Simulation summary

| formula | space group | functional | average volume per atom [Å³ per atom] | experimental value |
|---|---|---|---|---|
| NaCaInBr4 | Imma | r²SCAN+rVV10 | 33 | - |
| SrMg2Pd2Sn2 | R-3m | r2SCAN meta-GGA | 23 | - |
| Ba2AgZn6Ga | C2/m | r2SCAN meta-GGA | 23 | - |
| V2ZnC MAX phase | - | r2SCAN meta-GGA | 12 | - |
| Bi4O5Br2 | P21 | r2SCAN meta-GGA | 20 | volume 19.79 Å³/atom (diffraction) |
| Hf2TiNi3PdAs4 | Pm | r2SCAN meta-GGA | 16 | - |
| Cu2Ti5S10 | P-1 | r2SCAN meta-GGA | 17 | - |
| Pr2(C2O4)(HPO3)2·4H2O | P-1 | r2SCAN meta-GGA | 11 | volume 11.40 Å³/atom (296 K, diffraction) |
| Mn2Co2NiIrGa2 | P-4m2 | r2SCAN meta-GGA | 12 | - |
| Ti6Sn2O | I4/mmm | r2SCAN meta-GGA | 16 | - |
| RbNa2Np2O7 | P-1 | r²SCAN+U | 15 | - |
| EuBi2 | Cmcm | r²SCAN+rVV10 | 31 | - |
| Sr2GeTeSe5 | Cmc21 | r²SCAN+rVV10 | 28 | - |
| Fe3Pt | R-3m | r2SCAN meta-GGA | 13 | Fe3Pt (Pm-3m): volume 12.97 Å³/atom (diffraction) |
| La6BiSb2As3 | C2/m | r²SCAN+rVV10 | 32 | - |
| SrPdGa | Pnma | r2SCAN meta-GGA | 22 | - |
| SmCuW2O8 | P-1 | r2SCAN meta-GGA | 13 | volume 12.82 Å³/atom (diffraction) |
| SrCu2Se2 | Fddd | r2SCAN meta-GGA | 21 | - |
| BaAg2SiTeSe3 | P1 | r²SCAN+rVV10 | 27 | - |
| Zn2CoO4 | P4122 | r²SCAN+U | 10 | - |
| C14H17NO6S | P-1 | r²SCAN+rVV10 | 9 | - |
| Nb2Rh2GaSb | I-42d | r2SCAN meta-GGA | 19 | - |
| Y6Mg5Ge | Cmmm | r2SCAN meta-GGA | 26 | - |
| Mo4Fe25 | I-43m | r2SCAN meta-GGA | 12 | - |